Ga2CS [P63/mmc] by GGA-PBEsol -> ΔHf 0.25 eV per atom
YScIn2N4 [P4mm] by SCAN (remark: doubtful: it includes the strain energy of another functional's geometry) -> ΔHf -0.96 eV per atom
ZrHfC2 [P-6m2] by GGA-PBEsol -> ΔHf -0.65 eV per atom
HfSiC2 [R3m] by GGA-PBEsol -> ΔHf -0.01 eV per atom
WCu [P4/nmm] by LAK (remark: doubtful: it includes the strain energy of another functional's geometry) -> ΔHf 0.43 eV per atom
L10 AuCu [P4/mmm] by LDA (remark: doubtful: it includes the strain energy of another functional's geometry) -> ΔHf -0.05 eV per atom; vs measured: formation enthalpy = -18 kJ/mol (at 320 K, by liquid tin solution calorimetry)
Ti2VCN2 [I4mm] by r²SCAN -> ΔHf -1.42 eV per atom
A15 V3Pt [Pm-3n] by LAK (remark: doubtful: it includes the strain energy of another functional's geometry) -> ΔHf -0.47 eV per atom
CaIrSi3 [I4mm] by PW91 (remark: doubtful: it includes the strain energy of another functional's geometry) -> ΔHf -0.64 eV per atom
LaRhGa3 [I4mm] by GGA-PBEsol -> ΔHf -0.71 eV per atom
TiMoN2 [P63/mmc] by r²SCAN -> ΔHf -1.08 eV per atom
ZrSnS4 [I-4] by AM05 -> ΔHf -0.74 eV per atom
NbZrTi2N4 [P4/mmm] by r²SCAN -> ΔHf -1.70 eV per atom
WNb [Pm-3m] by GGA-PBEsol -> ΔHf -0.04 eV per atom
SrGaSiH [P3m1] by PET-OMat-S (machine-learned potential) -> ΔHf -0.42 eV per atom
TaVC [P3m1] by optB86b-vdW -> ΔHf -0.54 eV per atom